First-principles data

Task: estimate the r²SCAN+rVV10 result for hexagonal LiBaBi (P$\bar{6}$2m).
Answer: formation energy -0.98 eV per atom

Q: What does r²SCAN give for α-manganese(II) telluride (P6$_3$/mmc)?
A: The formation energy is -0.56 eV per atom.
Measurements on it find a formation enthalpy of -26.6 kcal/mol (298 K, calorimetry).

Q: What does r²SCAN give for orthorhombic FeBeB (Pnma)?
A: The formation energy is -0.25 eV per atom.

Q: What does r²SCAN+rVV10 give for KCdAs (P-6m2)?
A: The formation energy is -0.50 eV per atom.

Task: estimate the GGA-PBE result for cubic Ba$_2$CaCl$_6$ (Fm$\bar{3}$m).
Answer: formation energy -2.37 eV per atom

Task: estimate the HSE result for monoclinic LiGaSi$_2$N$_4$ (Cc).
Answer: formation energy -0.97 eV per atom

Q: What does r²SCAN give for CsIrS2 (#194)?
A: The formation energy is -0.80 eV per atom.

Q: What does r²SCAN give for wurtzstannite copper iron tin sulfide?
A: The formation energy is -0.47 eV per atom.
Experiment gives Cu2FeSnS4 (I-42m) a formation enthalpy of -417.3 kJ/mol (298.15 K, calorimetry of reaction from binary sulfides).